DFT-HSE06 predicts that AlN (space group Fm-3m) (+1.2% shear deformation between [110] and [001]) has a calculated band-gap energy of 5.95 eV. Experiment gives unstrained AlN (hexagonal, P63mc) a band gap of 6.28 eV (0 K).

PBE0-1/3 predicts that Mg3ZnS4 (space group P-43m) has a calculated band-gap energy of 5.38 eV.

DFT-HSE06 predicts that Si5C3 (space group Amm2) (at 12 gigapascals) has a calculated band-gap energy of 0.00 eV.

evGW0@PBEsol predicts that HfS2 (space group R-3m) (+0.5% uniaxial strain along [0001]) (remark: doubtful: the step to a band edge, which was taken from another method's bands, may not hold here) has a calculated band-gap energy of 2.03 eV. Experiment gives unstrained HfS2 (P-3m1) a band gap of 1.96 eV.

optB88-vdW gives Ti2SiGe3 (space group P3m1) (using the Sn2SiGe3 cell parameters) a calculated band-gap energy of 0.31 eV.

PBEsol+SOC gives Au2In (space group Cmcm) (using the Li2In cell parameters) a calculated band-gap energy of 0.00 eV.

DFT (LDA) predicts that BaCdPt2In (space group F222) has a calculated band-gap energy of 0.00 eV.

DFT-HSE06 predicts that Sr6S5Te (space group C2/m) (on the lattice of Ba6S5Te) has a calculated band-gap energy of 3.36 eV.

PBE0 gives Na2MnSnS4 (space group I-4) ((001) biaxial strain, ε∥ = +3%, ε⊥ = 0) a calculated band-gap energy of 3.66 eV. When unstrained NaSn0.5Mn0.5S2 (alloy, trigonal, R-3m) is measured, the band gap is 0.7 eV.

MS2 predicts that Hf2N2S (space group P-3m1) (at 8 gigapascals) has a calculated band-gap energy of 1.05 eV.

DFT (LDA) gives NbPtGa (space group F-43m) (uniaxially strained by +2% along [001], zero transverse strain) a calculated band-gap energy of 0.35 eV.

DD-PBE0 gives LiCuInGaTe4 (space group I-4) a calculated band-gap energy of 1.48 eV.

DD-RSH-CAM gives K5PS (space group P4/mmm) a calculated band-gap energy of 1.57 eV.

HISS+SOC gives Ba2RhPd (space group R3m) a calculated band-gap energy of 0.00 eV.

DFT-PBEsol predicts that pyrite-type TiO2 (space group Pa-3) has a calculated band-gap energy of 1.45 eV. Experiment gives TiO2 (anatase, I41/amd) a band gap of 3.3 eV (powder, UV-vis diffuse reflectance).

HISS gives CaPbWO6 (space group P312) a calculated band-gap energy of 3.62 eV.

optB86b-vdW predicts that Ni4AlGe3 (space group Im-3m) has a calculated band-gap energy of 0.00 eV.

DFT-r2SCAN gives Pb4Se3Te (space group C2/m) a calculated band-gap energy of 0.78 eV.

PBE0 predicts that Zn2GeSiAs4 (space group I-4) has a calculated band-gap energy of 2.01 eV.

MGGAC predicts that MgY4Ga3 (space group P4/mmm) has a calculated band-gap energy of 0.00 eV.

HISS predicts that SnSiGe2 (space group P-4m2) has a calculated band-gap energy of 0.88 eV.

r2SCAN0 predicts that LaNbS4 (space group I41/a) has a calculated band-gap energy of 3.02 eV.

DFT-HSE06 predicts that Pb2Sn2Se3Te (space group Pmmm) has a calculated band-gap energy of 0.00 eV.

DFT-PBEsol predicts that Cs2SnBr3ClI2 (space group Fmm2) has a calculated band-gap energy of 0.70 eV.

DFT-HSE06 gives AlBN2 (space group Pm) ((100) plane strained biaxially by -1.5%) a calculated band-gap energy of 2.62 eV.

PBEsol+D3(BJ) gives Ag3C3N3TeS2 (space group Cm) a calculated band-gap energy of 1.98 eV.

vdW-DF-C09 predicts that LaNiAl4Ge2 (space group R-3m) ((0001) plane strained biaxially by +2%) has a calculated band-gap energy of 0.00 eV.

HISS predicts that ZrTaSnS6 (space group P3m1) has a calculated band-gap energy of 0.00 eV.

DFT-HSE06 gives MnPd2 (space group C2/m) (remark: not the ground state) a calculated band-gap energy of 0.00 eV.

HSE12 gives BaNi2P2 (space group I4/mmm) (remark: doubtful: it relaxed to a cell whose proportions differ from the given one's by over 8%) a calculated band-gap energy of 0.00 eV. Measurements on it find a band gap of 0 eV (122 type, a metal, no gap).

HSE12 predicts that Ag2SnGeAs2 (space group P1) (on the lattice of Au2SnGeAs2) has a calculated band-gap energy of 0.00 eV.

SCAN+rVV10 gives Zr2TiSn (space group P4/mmm) a calculated band-gap energy of 0.00 eV.